Calculated properties

Measurements on MgAlO(BO3) (Pnma) find a volume of 8.66 Å³/atom (diffraction). r2SCAN gives sinhalite (MgAlO(BO3)) a volume of 9 Å³ per atom.
HSE06+D3 gives ErGeSe3 (R-3, No. 148) (remark: 4f levels left out) a calculated band gap of 1.9 eV.
r2SCAN predicts that SrLaHf2N4(01-18) (R-3m, No. 166) has a surface energy of 1.0 J/m².
r2SCAN gives La3ScMo8Al16 (I4/mmm, No. 139) a bulk modulus of 133 GPa.
r2SCAN predicts that a neutral O monovacancy in PbBe3O4 (Ama2, No. 40) (O-rich regime) has a formation energy of 5.8 eV.
r2SCAN predicts that Li3Cd2Zn2NbS8(102) (P-4, No. 81) (remark: may be polar) has a surface energy of 0.5 J/m².
r2SCAN predicts that Ba5BiMo4O8F21 (P1, No. 1) has a density of 5.07 g/cm³ and a cohesive energy of 5.10 eV/atom.
r2SCAN predicts that Mn3Fe7B10 (Pccn, No. 56) has a largest atomic moment of 2.31 μB, a magnetisation of 1.38 T, a size of the spin polarisation at Fermi level of 26 % and a lead of parallel spins over the best other order of 16 meV per magnetic atom.
r²SCAN+rVV10 gives Ba2MgHgP2F2 (P-4m2) a bulk modulus of 56 GPa.
a search for hops corrected in HSE06 (with a learned potential, which alone relaxed some or all structures) predicts that Ba8Zr3Sb4O24 (Cmmm) (ion: Cu, by: interstitial, directions: 1) has a migration barrier for interstitial Cu along the easiest path, by HSE06 of 3.21 eV.
r2SCAN gives Ti3NbGaGe7 (C2, No. 5) a density of 7.07 g/cm³, an energy above competing phases of 47 meV/atom, a cohesive energy of 4.59 eV/atom and a states at Fermi level of 0.32 per eV per atom.
r2SCAN gives AlZrTaO6 (P321, No. 150) a calculated band gap of 4.3 eV.
r2SCAN predicts that BaPbGaTaO6(110) (F-43m, No. 216) has an ionization energy of 6.4 eV.
r2SCAN predicts that Ba2OsO6 (Fm-3m, No. 225) has a density of 6.73 g/cm³, an energy above competing phases of 42 meV/atom and a cohesive energy of 5.33 eV/atom.
r2SCAN gives ordered GeTe0.2S1.8(101) (P-4, No. 81) (remark: perhaps lowered by a distortion) a surface energy of 0.5 J/m².
r2SCAN gives Mg2PBr (R-3m, No. 166) a bulk modulus of 50 GPa.